* rhombohedral Hf$_2$AlC in R$\bar{3}$m, cell parameters taken from Hf$_2$GaC: hybrid DFT (HSE06) calculated E$_g$ 0.00 eV
* monoclinic zirconium(IV) oxide in P2$_1$/c, under uniaxial strain of -2.4% in the [010] direction: evGW0@r2SCAN calculated direct gap E$_g$,dir 5.712 eV [measured: unstrained ZrO2 (monoclinic, P21/c): smallest direct gap 5.3 eV (electron energy loss spectroscopy)]
* tetragonal YSc$_2$Rh$_3$ in P4/mmm: DFT (PBEsol) minimum optical phonon frequency ω$_{min}$ at the Γ point (imaginary modes negative) 81.71 cm⁻¹, 300 K lattice-scattering resistivity in the basal plane 5.206 μΩ-cm, phonon-limited electrical resistivity ρ$_c$ at 300 K 6.388 μΩ-cm, electron-phonon mass enhancement parameter λ 0.096, 300 K electron mean free path 28.72 nm
* tetragonal CdZn$_2$S$_2$Se in I$\bar{4}$m2, pressurized to 1 GPa: hybrid DFT (HSE06) calculated E$_g$ 2.50 eV